SrTi₂SnO₆ [R3m] | DFT (r2SCAN) | mean atomic volume 12.3 A^3/atom
CsFeUO₅ [P-3m1] | r2SCAN+U | mean atomic volume 18.2 A^3/atom
K₄PtTe₂ [R-3m] | r2SCAN+rVV10 | mean atomic volume 38.2 A^3/atom
Ba₂BiCuSe₄ [I-42d] | r2SCAN+rVV10 | mean atomic volume 27.6 A^3/atom
YFe₅ [P6/mmm] | DFT-PBE | mean atomic volume 14.2 A^3/atom; vs expt.: volume 13.90 Å³/atom (diffraction)
CsTaOF₄ [P4/m] | r2SCAN+rVV10 | mean atomic volume 18.5 A^3/atom
CdPt₃O₆ [Cmmm] | r2SCAN+rVV10 | mean atomic volume 11.6 A^3/atom
Lu3Mn2CoSi3 [P4/nmm] | DFT (r2SCAN) | mean atomic volume 17.3 A^3/atom
Rb₂AgPS₄ [Fddd] | r2SCAN+rVV10 | mean atomic volume 28.2 A^3/atom
hafnium oxysulfide [R-3m] | DFT (r2SCAN) | mean atomic volume 17.1 A^3/atom
V₆P₂N [P-62m] | DFT (r2SCAN) | mean atomic volume 11.3 A^3/atom
Mn₃S₁₄ [P-1] | DFT-PBE | mean atomic volume 28.5 A^3/atom
ZnCo2F6 [P42/mnm] | r2SCAN+U | mean atomic volume 11.6 A^3/atom
CsPtSn [F-43m] | DFT (r2SCAN) | mean atomic volume 39.6 A^3/atom
BaHfTe₃ [P6₃/mmc] | HSEsol | mean atomic volume 33.7 A^3/atom
RbKCu2Se4 [P4/m] | DFT (r2SCAN) | mean atomic volume 27.0 A^3/atom
chromous bromide [I4₁/a] | r2SCAN+U+rVV10 | mean atomic volume 26.9 A^3/atom
LaLu₂Pt₂ [Pnma] | DFT-PBEsol | mean atomic volume 24.0 A^3/atom
ordered Sr₀.₅Ca₀.₅ZrO₃ [P2₁/m] | DFT (r2SCAN) | mean atomic volume 13.4 A^3/atom
CuBr2 [C2/m] | DFT (r2SCAN) | mean atomic volume 27.3 A^3/atom; vs expt.: volume 25.58 Å³/atom (293 K, diffraction)
PtBrCl [P-1] | r2SCAN+rVV10 | mean atomic volume 24.0 A^3/atom
MnSiB [Fdd2] | DFT (r2SCAN) | mean atomic volume 9.1 A^3/atom
Hg4CdO5 [C2] | HSE06+D3 | mean atomic volume 15.7 A^3/atom
NaAlS₂ [Pna2₁] | r2SCANh | mean atomic volume 22.8 A^3/atom